DFT results

LuBi2O4Cl (P4/mmm) by HSE06 → volume per atom 16.4 A^3/atom; vs measured: volume = 16.18 Å³/atom (diffraction)
SiN2 (Pa-3) by r²SCAN → crystal density 4.26 g cm⁻³, decomposition energy (negative if stable) 375 meV per atom, cohesive energy per atom 5.37 eV/atom
CrGe (Pnma) by r²SCAN → bulk modulus B 75 GPa
ZrVGe (I4/mmm) by r²SCAN → formation energy from the elements -0.74 eV/atom
NiPt3 (C2/m) by GGA-PBEsol → formation energy from the elements -0.03 eV/atom
CuCl2 (C2/c) by r²SCAN → computed energy band gap 0.76 eV
MoSBr (F-43m) by G0W0 with spin-orbit coupling → computed energy band gap 1.68 eV
LiYSe2 (R-3m) by HSE06 → formation energy from the elements -1.91 eV/atom